CePtSi<sub>2</sub> (cerium platinum silicide) [Cmcm] | LDA | calculated band gap 0.00 eV [experiment: band gap = 0 eV (a metal, no gap)]
Pb<sub>2</sub>SSe, two-dimensional structure | PBE0@PBE | calculated band gap 2.32 eV
NaBiSn2O6 [P4mm] | HSE06 | calculated band gap 2.71 eV
PbZnS<sub>2</sub> (lead zinc sulfide) [P-6m2] | HSE06@PBE | calculated band gap 1.04 eV
CdZnS<sub>2</sub> (cadmium zinc sulfide) [R3m] | PBEsol | calculated band gap 1.26 eV
BaCaTi<sub>2</sub>O<sub>6</sub> (barium calcium titanium oxide) [Fm-3m], +1.5% (111) biaxial strain, out-of-plane dimension fixed | PBE0 | calculated band gap 3.85 eV
rock salt zinc oxide [Fm-3m] | GW (G0W0@LDA) | calculated band gap 2.63 eV [experiment: ZnO (phase not stated): band gap = 3.37 eV (intrinsic ZnO)]
GaAlN<sub>2</sub> (gallium aluminum nitride) [P3m1] | revPBE | calculated band gap 2.67 eV
GaAl2PAs2 [P3m1], +2.25% biaxial strain in the (0001) plane, other dimensions held | HSE06@PBE | calculated band gap 1.44 eV
BaCdPF [P4/nmm], biaxial ε<sub>∥</sub> = +4.5%, (001) plane | GW (G0W0@PBEsol) | calculated band gap 1.43 eV
YAl<sub>3</sub>N<sub>4</sub> (yttrium aluminum nitride) [Pm] | GW (G0W0@PBE) | calculated band gap 3.35 eV
GeSi3O8 [P3], at 1.5 GPa | HSE06@PBE | calculated band gap 6.79 eV
lithium hydride [P6<sub>3</sub>/mmc] | vdW-DF | calculated band gap 2.70 eV
Zn<sub>3</sub>HgSe<sub>4</sub> (zinc mercury selenide) [Pm], biaxial ε<sub>∥</sub> = -1%, (010) plane | HSE06@PBE | calculated band gap 1.57 eV
SbNbO<sub>4</sub> [Cmmm] | HSE03 | calculated band gap 0.94 eV [experiment: SbNbO4 (Pna21): band gap = 3.1 eV (powder, diffuse reflectance)]
ScSb3Se4Te2 [R3m], -1% uniaxial strain along [0001] | PBE+D3(BJ) (remark: doubtful: the gap is so narrow that the bands may be crossed or inverted) | calculated band gap 0.12 eV
Li<sub>2</sub>TaNbO<sub>6</sub> (lithium tantalum niobium oxide) [R-3], +4.5% (0001) biaxial strain, out-of-plane dimension fixed | PBEsol | calculated band gap 2.54 eV
Hg<sub>3</sub>S<sub>2</sub>Se [C2], biaxial ε<sub>∥</sub> = +2%, (001) plane | PBE+D3 | calculated band gap 1.03 eV
titanium dibromide, two-dimensional structure, same cell size and shape as ZrBr<sub>2</sub> | HSE06 | calculated band gap 0.77 eV
Hf<sub>2</sub>WTaO<sub>8</sub> (hafnium tungsten tantalum oxide) [Cmmm] | LDA | calculated band gap 0.00 eV
Be<sub>3</sub>CdO<sub>4</sub> (beryllium cadmium oxide) [Pm], biaxial ε<sub>∥</sub> = -1.5%, (001) plane | vdW-DF-cx | calculated band gap 1.59 eV
intermetallic Ag<sub>2</sub>InSn [P4/mmm] | PBEsol | calculated band gap 0.00 eV
WMo2NbSe8 [P-6m2] | LDA | calculated band gap 0.00 eV
V<sub>4</sub>MoN<sub>5</sub> (vanadium molybdenum nitride) [R-3m] | r²SCAN | calculated band gap 0.00 eV